Calculated properties

monoclinic Y6As2SbBi3 (#12)
functional: r2SCAN
DOS near EF (about ±0.4 eV): 0.126 states/eV per atom

RbCaH3 (Pm-3m), +0.8% biaxial strain in the (001) plane
functional: PBEsol
remark: doubtful
average electron effective mass: 0.48 m0

monoclinic PtSi (#12)
functional: PBEsol
Debye temperature ΘD from the average sound velocity: 219.4 K

monoclinic Be2Ge2P3Sb (#5)
functional: HSE12s
computed direct band gap: 1.375 eV

triclinic C14H8CuP6O2 (#2), external pressure of 3 GPa
functional: r²SCAN+D3(BJ)
calculated density: 2.216 g/cm³
average nearest-neighbor distance: 1.300 Å
mean distance between the P site and its first-shell neighbors: 1.683 Å

tetragonal Pt3Ni5 (#123)
functional: EAM (force field)
lowest zone-centre optic mode frequency (negative when imaginary): 53.01 cm^-1

triclinic GaSe2 (#1), uniaxial [100] strain of +2.4%
functional: HSE06
volume per atom: 27.1 Å^3/atom

CuAl2O4 spinel, uniaxial [001] strain of +1%
functional: HSE06
net spin moment: 0.14 μB/atom

orthorhombic Al2SiO5 (#63), fixed Al2TiO5 cell
functional: SCAN+rVV10
hole effective mass (harmonic mean over directions): 1.890 m0

rhombohedral CdS (#160)
functional: PET-MAD-S 1.6 (machine-learned potential)
volume per atom: 25.4 Å^3/atom
lab value: CdS (F-43m): volume = 24.81 Å³/atom (diffraction)

Hf4ZrNi5 (P4/mmm)
functional: r2SCAN
volume per atom: 15.8 Å^3/atom

triclinic C3S8 (#2), external pressure of 3 GPa
functional: HISS
computed direct band gap: 2.798 eV